ordered AlP₀.₇₅Sb₀.₂₅ (Amm2) by DFT (PBEsol) -> theoretical Eg^dir 0.452 eV
Sn5Ge3 (Cm) by r2SCAN meta-GGA -> atomic volume 30.4 Å³/atom
Sn4S2SeTe (Pm), -1% biaxial strain in the (001) plane by DFT-LDA -> E_strain 1.452 meV atom⁻¹, average in-plane normal stress (+ tensile, − compressive) -0.923 GPa
Cu₂WS₂Se₂, two-dimensional (2D) nanosheet, in-plane εxx = εyy = +1.6% by DFT (PBE) (remark: doubtful: the differences between the cells may be largely numerical noise or rounding) -> electron effective mass m* 1.15 m₀
HfSSe (C2/m), at 4.5 GPa by r2SCAN+rVV10 (remark: without LO-TO splitting) -> highest optical phonon frequency at Γ 329 cm⁻¹
ordered BaZr₀.₅Ti₀.₅O₃ (P4mm), P4mm symmetry prior to optimization by HSE06 hybrid DFT -> theoretical Eg^dir 3.913 eV
γ-InSe (R3m) by r2SCAN+D3(BJ) -> theoretical Eg^dir 0.831 eV [measured: smallest direct gap 1.35 eV (rhombohedral)]
Ga₂AlPAs₂ (C2), biaxial ε∥ = +0.75%, (001) plane by DFT (PBEsol) -> electron effective mass m* 0.08 m₀
Hf4ZrN5 (R-3m) by PET-OMAD-S (machine-learned potential) -> atomic volume 11.5 Å³/atom
YScTa₂O₈ (C2) by MACE-MPA-0 (machine-learned potential) -> frequency of the lowest Γ-point optical mode (negative values denote imaginary frequencies) 97.19 cm⁻¹
PbTiO3 (P4mm), +3.6% biaxial strain in the (100) plane by DFT-LDA -> theoretical Eg^dir 2.055 eV
ScCl₃ (R3̄), biaxial ε∥ = +1.5%, (0001) plane by PBE+D3(BJ) -> atomic volume 26.4 Å³/atom [measured: unstrained ScCl3 (R-3): volume 26.11 Å³/atom (293 K, diffraction)]